First-principles data

GGA-PBEsol predicts that FeCo<sub>2</sub>B<sub>4</sub> [Immm] has a V/N of 7.4 Å3/atom.

HSE06 gives Ca<sub>2</sub>MgO<sub>3</sub> [Immm] a V/N of 12.4 Å3/atom.

PBEsol+DMFT gives Sr2Ni4CuSb3 [P-4m2] a largest paramagnetic-state d-shell local moment at long times of 0.126 μB, a maximum instantaneous local moment of a d shell of 0.964 μB and a mass enhancement factor of 1.372.

mBJ gives Rb<sub>3</sub>TcO<sub>4</sub> [I-42m] (under uniaxial strain of +2% in the [100] direction, other dimensions fixed) a conduction-band effective mass of 3.37 m_0.

GGA-PBEsol gives Ta<sub>2</sub>CrGe<sub>3</sub>C<sub>6</sub> [P3m1] (using the Ta<sub>2</sub>TiGe<sub>3</sub>C<sub>6</sub> cell parameters) an elastic constant C<sub>13</sub> of 70.72 GPa, an elastic constant C<sub>33</sub> of 309.6 GPa, an elastic constant C<sub>44</sub> of 54.06 GPa, a maximum site-projected spin moment of 1.387 μB, a ν<sub>VRH</sub> of 0.270 and a longitudinal wave velocity of the polycrystalline aggregate of 6.037 km/s.

PET-MAD-S 1.6+D3(BJ) (machine-learned potential) predicts that C<sub>6</sub>H<sub>9</sub>FO<sub>4</sub> [P2<sub>1</sub>2<sub>1</sub>2<sub>1</sub>] has a V/N of 8.6 Å3/atom. As measured, it has a volume of 8.98 Å³/atom (150 K, diffraction).

r²SCAN predicts that NaCl-type lanthanum phosphide (remark: doubtful: the gap is so narrow that the bands may be crossed or inverted) has a calculated band-gap energy of 0.11 eV.

HSE06 predicts that NpNi2Sn2 [I4/mmm] (remark: doubtful: the cells may be in different spin or electronic states, so their differences needn't come from the stated change) has a maximum site-projected spin moment of 3.937 μB.

LAK gives Sc3InAlN5 [R3m] a hole effective mass (harmonic mean over directions) of 0.653 m_0.

GGA-PBEsol predicts that Pb<sub>2</sub>CaNAs [P4/mmm] has a density of electronic states g(E) within roughly 0.2 eV on either side of the Fermi level of 0.377 states/eV per atom.

PET-OMAD-S (machine-learned potential) predicts that NaAuI6 [P-1] has a bulk modulus of 10 GPa.

r²SCAN predicts that ordered Pd<sub>5</sub>AuSe<sub>0.5</sub>S<sub>0.5</sub> [I4/mmm] has a cell parameter a of 5.641 Å, a c-axis lattice parameter of 14.05 Å, a density of 11.65 g/cm3, a mean nearest-neighbour (NN) spacing of 2.564 Å, a minimum distance from Se to its nearest neighbors of 2.508 Å and a maximum first-shell Se–neighbour separation r<sub>max</sub> of 2.508 Å.

GGA-PBEsol gives sodium bismuth sulfide (NaBiS<sub>2</sub>) [R3m] (remark: without LO-TO splitting) an ω<sub>max</sub>(Γ) of 256 cm-1.

MACE-MPA-0 (machine-learned potential) gives AlNbCN [C2/m] a frequency of the lowest Γ-point optical mode (negative values denote imaginary frequencies) of 54.96 cm-1.

GGA-PBEsol gives CaPdInGe [R3m] a formation energy from the elements of -0.50 eV per atom.

r²SCAN gives UAsSe [P4/nmm] a density of electronic states g(E) within roughly 0.2 eV on either side of the Fermi level of 0.695 states/eV per atom, a spin polarization near E<sub>F</sub> of 80.93 % and a maximum site-projected spin moment of 2.424 μB. Experiment gives it an ordered moment of 1.5 μB (ZrSiS type, for U).

GGA-PBEsol gives InCr<sub>4</sub>NiSe<sub>8</sub> [F-43m] (under uniaxial strain of +2.25% in the [001] direction, other dimensions fixed) (remark: doubtful) a density of electronic states g(E) within roughly 0.4 eV on either side of the Fermi level of 0.419 states/eV per atom, a spin polarization near E<sub>F</sub> of 70.55 %, a maximum site-projected spin moment of 2.877 μB, an E<sub>strain</sub> of 3.433 meV atom⁻¹ and an applied uniaxial stress (σ > 0 for tension) of 2.373 GPa.

HSE06 predicts that La<sub>3</sub>B<sub>2</sub>C<sub>2</sub>O<sub>2</sub> [C2/m] (remark: doubtful: it includes the strain energy of another functional's geometry) has a formation energy from the elements of -1.42 eV per atom.

r2SCAN+rVV10 gives ilmenite-type calcium stannate (shear strain of +2.25% between the [1-100] and [11-20] directions) a strong-absorption edge at α = 10 × 10⁴ cm⁻¹ of 4.736 eV, a power reflection coefficient at 589 nm of 9.989 %, an index of refraction n for 589 nm light of 1.924, a k at 589 nm of 0.000, an index of refraction n for 193 nm light of 2.091 and a k at 193 nm of 0.458.

HSE06 predicts that ordered Ag<sub>2</sub>In<sub>0.5</sub>Ga<sub>0.5</sub>BS<sub>4</sub> [C2] has a calculated minimum direct energy gap of 2.651 eV.

GGA-PBEsol predicts that lead metastannate (PbSnO<sub>3</sub>) [R-3] (+4.5% uniaxial strain parallel to [1-100]) has a V/N of 16.2 Å3/atom. Experimentally, unstrained PbSnO3 (Fd-3m) has a volume of 15.39 Å³/atom (diffraction).

PBEsol+DMFT gives IrCoAl<sub>2</sub> [P4/mmm] (under biaxial strain of +2% in the (001) plane) a largest paramagnetic-state d-shell local moment at long times of 0.253 μB, a maximum instantaneous local moment of a d shell of 1.356 μB and a mass enhancement factor of 1.501.

GGA-PBEsol gives Hf<sub>2</sub>FeZn [P4/mmm] a density of 12.29 g/cm3, a mean nearest-neighbour (NN) spacing of 2.728 Å, a cell parameter a of 3.154 Å, a c-axis lattice parameter of 6.491 Å and an average Zn-site bond length (12 nearest neighbors) of 2.933 Å.

PET-MAD-S 1.6 (machine-learned potential) predicts that Pb<sub>4</sub>CdS<sub>5</sub> [R-3m] (remark: without LO-TO splitting) has an ω<sub>max</sub>(Γ) of 259 cm-1.